Calculated properties

We ran HSE06 on BaMn2O4 (space group P21/m, #11) and found that its maximum phonon frequency ω_max at Γ (HSE06, no NAC) is 659 cm^-1, its IR intensity of the strongest mode (HSE06) is 2106 km/mol per formula unit, its HSE06 total integrated infrared absorption intensity per unit volume is 51.65 km/mol per Å³, its fraction of the total IR intensity in the strongest line (HSE06) is 42 % and its wavenumber of the most intense infrared band calculated with HSE06 is 466 cm^-1. When P4Se3 (space group Pnma) is calculated with HSE06+D3, the maximum phonon frequency ω_max at Γ (HSE06, no NAC) is 518 cm^-1, the fraction of the total IR intensity in the strongest line (HSE06) is 28 %, the IR intensity of the strongest mode (HSE06) is 62 km/mol per formula unit and the HSE06 total integrated infrared absorption intensity per unit volume is 1.28 km/mol per Å³. We ran HSE06 on Cu2ZnSiTeS3 (space group Cm, #8) and found that its maximum phonon frequency ω_max at Γ (HSE06, no NAC) is 498 cm^-1, its IR intensity of the strongest mode (HSE06) is 550 km/mol per formula unit, its HSE06 total integrated infrared absorption intensity per unit volume is 13.66 km/mol per Å³ and its fraction of the total IR intensity in the strongest line (HSE06) is 25 %. When γ-Ni2SiO4 is calculated with HSE06, the maximum phonon frequency ω_max at Γ (HSE06, no NAC) is 845 cm^-1, the IR intensity of the strongest mode (HSE06) is 3152 km/mol per formula unit, the HSE06 total integrated infrared absorption intensity per unit volume is 75.70 km/mol per Å³, the fraction of the total IR intensity in the strongest line (HSE06) is 64 % and the wavenumber of the most intense infrared band calculated with HSE06 is 806 cm^-1. In the lab, Ni2SiO4 (Fd-3m) shows a highest zone-centre phonon of 849 cm⁻¹ (spinel, Raman). We ran HSE06 on Mn7F16 (space group R-3) and found that its maximum phonon frequency ω_max at Γ (HSE06, no NAC) is 623 cm^-1, its IR intensity of the strongest mode (HSE06) is 913 km/mol per formula unit, its HSE06 total integrated infrared absorption intensity per unit volume is 20.31 km/mol per Å³ and its fraction of the total IR intensity in the strongest line (HSE06) is 14 %. We ran HSE06 on Ho3ScO6 (space group R-3, #148) and found that its maximum phonon frequency ω_max at Γ (HSE06, no NAC) is 649 cm^-1, its IR intensity of the strongest mode (HSE06) is 2520 km/mol per formula unit, its HSE06 total integrated infrared absorption intensity per unit volume is 59.78 km/mol per Å³, its fraction of the total IR intensity in the strongest line (HSE06) is 30 % and its wavenumber of the most intense infrared band calculated with HSE06 is 338 cm^-1. We ran HSE06 on Ga2AlN3 (space group Imm2) and found that its maximum phonon frequency ω_max at Γ (HSE06, no NAC) is 718 cm^-1, its dS/dΩ of the strongest Raman line within 150–450 cm⁻¹ (HSE06) is 3.7 10⁻⁹ per cm and steradian, its HSE06 differential Raman cross section per unit volume summed over all non-LO lines between 150 and 450 cm⁻¹ is 9.3 10⁻⁹ per cm and steradian, its area of the most intense Raman band in the 150–450 cm⁻¹ range as a percentage of the full-spectrum area (HSE06) is 4 % and its position of the strongest Raman peak between 150 and 450 cm⁻¹ (HSE06) is 256 cm^-1. We ran HSE06 on CsSmGeSe4 (space group P212121, #19) and found that its maximum phonon frequency ω_max at Γ (HSE06, no NAC) is 308 cm^-1, its absolute Raman efficiency of the dominant line above 50 cm⁻¹ at the HSE06 level is 1413.9 10⁻⁹ per cm and steradian, its HSE06-calculated total Raman efficiency S_tot for shifts above 50 cm⁻¹ without LO lines is 3124.7 10⁻⁹ per cm and steradian, its integrated intensity of the strongest Raman mode normalized to the total spectral area, calculated with HSE06 is 45 % and its wavenumber of the most intense Raman band calculated with HSE06 is 217 cm^-1. We ran HSE06 on tetragonal CuCr2O4 (space group I41/amd, #141) and found that its maximum phonon frequency ω_max at Γ (HSE06, no NAC) is 683 cm^-1, its IR intensity of the strongest mode (HSE06) is 1726 km/mol per formula unit, its HSE06 total integrated infrared absorption intensity per unit volume is 70.22 km/mol per Å³, its fraction of the total IR intensity in the strongest line (HSE06) is 35 % and its wavenumber of the most intense infrared band calculated with HSE06 is 488 cm^-1. We ran HSE06 on Pb4SnS5 (space group R-3m, #166) and found that its maximum phonon frequency ω_max at Γ (HSE06, no NAC) is 240 cm^-1. We ran HSE06 on Mg2HgZnS4 (space group I-42m, #121) and found that its maximum phonon frequency ω_max at Γ (HSE06, no NAC) is 345 cm^-1, its IR intensity of the strongest mode (HSE06) is 814 km/mol per formula unit, its HSE06 total integrated infrared absorption intensity per unit volume is 15.45 km/mol per Å³ and its fraction of the total IR intensity in the strongest line (HSE06) is 29 %. We ran HSE06 on NbSiO4 (space group I41/amd) and found that its maximum phonon frequency ω_max at Γ (HSE06, no NAC) is 1074 cm^-1, its absolute Raman efficiency of the dominant line above 50 cm⁻¹ at the HSE06 level is 146.3 10⁻⁹ per cm and steradian, its HSE06-calculated total Raman efficiency S_tot for shifts above 50 cm⁻¹ without LO lines is 435.0 10⁻⁹ per cm and steradian, its integrated intensity of the strongest Raman mode normalized to the total spectral area, calculated with HSE06 is 34 % and its wavenumber of the most intense Raman band calculated with HSE06 is 1074 cm^-1. When LuSF (space group R-3m) is calculated with HSE06, the maximum phonon frequency ω_max at Γ (HSE06, no NAC) is 460 cm^-1, the absolute Raman efficiency of the dominant line above 50 cm⁻¹ at the HSE06 level is 190.9 10⁻⁹ per cm and steradian, the HSE06-calculated total Raman efficiency S_tot for shifts above 50 cm⁻¹ without LO lines is 234.9 10⁻⁹ per cm and steradian, the integrated intensity of the strongest Raman mode normalized to the total spectral area, calculated with HSE06 is 81 % and the wavenumber of the most intense Raman band calculated with HSE06 is 218 cm^-1. We ran HSE06 on B6As (space group R-3m) and found that its maximum phonon frequency ω_max at Γ (HSE06, no NAC) is 1045 cm^-1, its dS/dΩ of the strongest Raman line within 150–450 cm⁻¹ (HSE06) is 470.1 10⁻⁹ per cm and steradian, its HSE06 differential Raman cross section per unit volume summed over all non-LO lines between 150 and 450 cm⁻¹ is 491.8 10⁻⁹ per cm and steradian, its area of the most intense Raman band in the 150–450 cm⁻¹ range as a percentage of the full-spectrum area (HSE06) is 35 % and its position of the strongest Raman peak between 150 and 450 cm⁻¹ (HSE06) is 315 cm^-1. We ran HSE06+D3 on KInSe2 (space group I-42d, #122) and found that its maximum phonon frequency ω_max at Γ (HSE06, no NAC) is 241 cm^-1, its absolute Raman efficiency of the dominant line above 50 cm⁻¹ at the HSE06 level is 583.1 10⁻⁹ per cm and steradian, its integrated intensity of the strongest Raman mode normalized to the total spectral area, calculated with HSE06 is 55 %, its HSE06-calculated total Raman efficiency S_tot for shifts above 50 cm⁻¹ without LO lines is 1055.1 10⁻⁹ per cm and steradian and its wavenumber of the most intense Raman band calculated with HSE06 is 155 cm^-1. When La2ZnNiO6 (space group R-3, #148) is calculated with HSE06, the maximum phonon frequency ω_max at Γ (HSE06, no NAC) is 687 cm^-1, the IR intensity of the strongest mode (HSE06) is 2112 km/mol per formula unit, the HSE06 total integrated infrared absorption intensity per unit volume is 73.59 km/mol per Å³, the fraction of the total IR intensity in the strongest line (HSE06) is 25 % and the wavenumber of the most intense infrared band calculated with HSE06 is 596 cm^-1.